| formula | space group | system | theory | cell volume per atom [Å³ per atom] | observed |
|---|---|---|---|---|---|
| 2H-GaP | - | +1% biaxial strain in the (10-10) plane | PBEsol | 20.4 | unstrained GaP (F-43m): volume 20.24 Å³/atom (diffraction) |
| KCuZrS$_3$ | Cmcm, no. 63 | - | PET-OMat-S (machine-learned potential) | 22.0 | - |
| ordered PbS$_{0.75}$Te$_{0.25}$ | Cm, no. 8 | - | PBEsol | 33.3 | - |
| ordered Sn$_{0.5}$Ge$_{0.5}$C$_7$ | Amm2, no. 38 | - | GFN1-xTB (tight binding) | 7.2 | - |
| ordered Mg$_{0.2}$Cd$_{0.8}$S | R3m, no. 160 | - | PBE | 25.5 | - |
| PbZrO$_3$ | Amm2, no. 38 | +1.5% biaxial strain in the (100) plane | PET-MAD-S 1.6 (machine-learned potential) | 14.9 | unstrained PbZrO3 (Amm2): volume 14.36 Å³/atom (diffraction) |
| ordered SrZr$_{0.5}$Ti$_{0.5}$O$_3$ | P4/mmm, no. 123 | - | PBE | 13.4 | - |
| PbSi$_2$S | Cm, no. 8 | - | LDA | 23.2 | - |
| SnSi3Ge4 | Amm2 | - | PET-OMat-S (machine-learned potential) | 23.8 | - |
| Ag3In | P-3m1 | +2.4% biaxial strain in the (0001) plane | r2SCAN | 19.4 | unstrained Ag3In (Pm-3m): volume 17.79 Å³/atom (diffraction) |
| Ag | C2/m, no. 12 | -1.2% biaxial strain in the (001) plane | SCC-DFTB (tight binding) | 19.2 | unstrained Ag (Fm-3m): volume 17.06 Å³/atom (diffraction) |
| fcc Ni | - | -1.5% biaxial strain in the (001) plane | MEAM (force field) | 10.8 | unstrained Ni (Fm-3m): volume 10.94 Å³/atom (diffraction) |
| wurtzite ZnSe | - | - | r2SCAN+D3(BJ) | 22.4 | volume 22.39 Å³/atom (diffraction) |
| AuCuSn2 | Pnnm | - | MACE-MPA-0 (machine-learned potential) | 21.7 | - |
| LaPbAlTiO$_6$ | P4$_2$/mmc, no. 131 | -3% biaxial strain in the (001) plane | PBEsol | 11.0 | - |
| BiSbSe2Te | P2/m | - | LDA | 28.8 | - |